Calculated properties

HfWO5 (hafnium tungsten oxide) [Cc, No. 9] by SevenNet-l3i5 (machine-learned potential) -> Voigt–Reuss–Hill shear modulus 53.26 GPa, VRH-averaged elastic modulus E 135.1 GPa, VRH Poisson's ratio 0.268, longitudinal sound velocity v_l (polycrystalline) 4.519 km s⁻¹, transverse elastic wave velocity in the polycrystal 2.543 km s⁻¹, Debye temperature Θ_D from the average sound velocity 360.7 K
YZn4Al8 intermetallic [I4/mmm, No. 139] by PET-OMat-S (machine-learned potential) -> Voigt–Reuss–Hill shear modulus 14.72 GPa, VRH-averaged elastic modulus E 41.37 GPa, elastic modulus C11 87.90 GPa, elastic modulus C12 63.70 GPa, elastic modulus C13 63.41 GPa, elastic modulus C33 102.3 GPa
zinc-blende cadmium telluride [F-43m, No. 216] by revPBE+D3(BJ) -> Voigt–Reuss–Hill shear modulus 12.18 GPa, VRH-averaged elastic modulus E 33.43 GPa, elastic modulus C11 52.80 GPa, elastic modulus C12 38.93 GPa, elastic modulus C44 17.77 GPa [experiment: shear modulus 14.2 GPa, Young's modulus 37 GPa (zincblende), C11 53.5 GPa (cubic), C12 36.5 GPa (single crystal, 293 K, ultrasonic), C44 19.94 GPa (zincblende, 298 K)]
Zn2STe [P-4m2] by GGA-PBEsol -> Voigt–Reuss–Hill shear modulus 28.06 GPa, VRH-averaged elastic modulus E 73.16 GPa, elastic modulus C11 109.1 GPa, elastic modulus C12 28.79 GPa, elastic modulus C13 49.73 GPa
zinc-blende gallium arsenide by GGA-PBE -> Voigt–Reuss–Hill shear modulus 39.58 GPa, VRH-averaged elastic modulus E 97.91 GPa, elastic modulus C11 99.32 GPa, elastic modulus C12 43.35 GPa, elastic modulus C44 49.93 GPa, VRH Poisson's ratio 0.237 [experiment: shear modulus 46.6 GPa, Young's modulus 116 GPa, C11 119 GPa (300 K), C12 53.8 GPa (cubic, single crystal), C44 59.4 GPa (zincblende, single crystal, pure), Poisson's ratio 0.24]
NaCuI2 (sodium copper iodide) [P4/mmm, No. 123] by PET-MAD-S 1.6 (machine-learned potential) -> Voigt–Reuss–Hill shear modulus 15.31 GPa, VRH-averaged elastic modulus E 39.40 GPa, elastic modulus C11 53.92 GPa, elastic modulus C12 20.26 GPa, elastic modulus C13 19.42 GPa, elastic modulus C33 51.11 GPa
BiO2ScSe [I4mm, No. 107] by MACE-MPA-0+D3(BJ) (machine-learned potential) -> Voigt–Reuss–Hill shear modulus 19.14 GPa, VRH-averaged elastic modulus E 52.82 GPa, elastic modulus C11 164.1 GPa, elastic modulus C12 56.27 GPa, elastic modulus C13 30.94 GPa, elastic modulus C33 112.2 GPa
Hg3STe2 [P3m1] by Stillinger-Weber (force field) -> Voigt–Reuss–Hill shear modulus 16.11 GPa, VRH-averaged elastic modulus E 43.53 GPa, elastic modulus C11 71.83 GPa, elastic modulus C12 38.49 GPa, elastic modulus C13 35.51 GPa, elastic modulus C33 76.10 GPa
Fe4Co5Ni intermetallic [P4/mmm, No. 123] by EAM (force field) -> Voigt–Reuss–Hill shear modulus 59.64 GPa, VRH-averaged elastic modulus E 161.1 GPa, elastic modulus C11 203.2 GPa, elastic modulus C12 167.7 GPa, elastic modulus C13 167.4 GPa, elastic modulus C33 202.4 GPa
Nb2MoO6 [P42/mnm] by PET-OMat-S (machine-learned potential) (remark: doubtful: it relaxed to a cell whose proportions differ from the given one's by over 8%) -> Voigt–Reuss–Hill shear modulus 66.42 GPa, VRH-averaged elastic modulus E 178.3 GPa, elastic modulus C11 234.0 GPa, elastic modulus C12 173.7 GPa, elastic modulus C13 155.8 GPa, elastic modulus C33 259.0 GPa
PbCaSn2O6 [P4/mmm] by SevenNet-l3i5 (machine-learned potential) -> Voigt–Reuss–Hill shear modulus 77.69 GPa, VRH-averaged elastic modulus E 197.8 GPa, elastic modulus C11 271.5 GPa, elastic modulus C12 83.55 GPa, elastic modulus C13 80.93 GPa, elastic modulus C33 274.7 GPa
BaCaSi4 [P2/m] by PET-OMAD-S (machine-learned potential) -> Voigt–Reuss–Hill shear modulus 34.07 GPa, VRH-averaged elastic modulus E 85.33 GPa, VRH Poisson's ratio 0.252, longitudinal sound velocity v_l (polycrystalline) 5.406 km s⁻¹, transverse elastic wave velocity in the polycrystal 3.111 km s⁻¹, Debye temperature Θ_D from the average sound velocity 362.8 K
Na2Ba3Sr3 intermetallic [R3m, No. 160] by SevenNet-0 (machine-learned potential) -> Voigt–Reuss–Hill shear modulus 6.49 GPa, VRH-averaged elastic modulus E 17.48 GPa, elastic modulus C11 29.25 GPa, elastic modulus C12 14.75 GPa, elastic modulus C13 13.03 GPa, elastic modulus C33 31.03 GPa
Ag2Br5Cs2I [Fmm2, No. 42] by PET-OMat-S (machine-learned potential) -> Voigt–Reuss–Hill shear modulus 4.01 GPa, VRH-averaged elastic modulus E 10.71 GPa, VRH Poisson's ratio 0.337, longitudinal sound velocity v_l (polycrystalline) 1.886 km s⁻¹, transverse elastic wave velocity in the polycrystal 0.936 km s⁻¹, Debye temperature Θ_D from the average sound velocity 94.20 K
Br2IIn3 [P-6m2, No. 187] by SevenNet-0 (machine-learned potential) -> Voigt–Reuss–Hill shear modulus 3.65 GPa, VRH-averaged elastic modulus E 9.95 GPa, elastic modulus C11 12.89 GPa, elastic modulus C12 8.33 GPa, elastic modulus C13 12.17 GPa, elastic modulus C33 32.77 GPa
β-silicon nitride [P63/m, No. 176] by PET-MAD-S 1.6 (machine-learned potential) -> Voigt–Reuss–Hill shear modulus 122.7 GPa, VRH-averaged elastic modulus E 313.8 GPa, elastic modulus C11 402.4 GPa, elastic modulus C12 183.1 GPa, elastic modulus C13 109.4 GPa, elastic modulus C33 525.4 GPa [experiment: shear modulus 126 GPa (β, ceramic, isotropic polycrystal), Young's modulus 304 GPa (β, ceramic, sintered), C11 433 GPa (β, single crystal), C12 195 GPa (β, single crystal), C13 127 GPa (single crystal, Brillouin scattering), C33 600 GPa (β, single crystal, single-crystal grains in sintered ceramic)]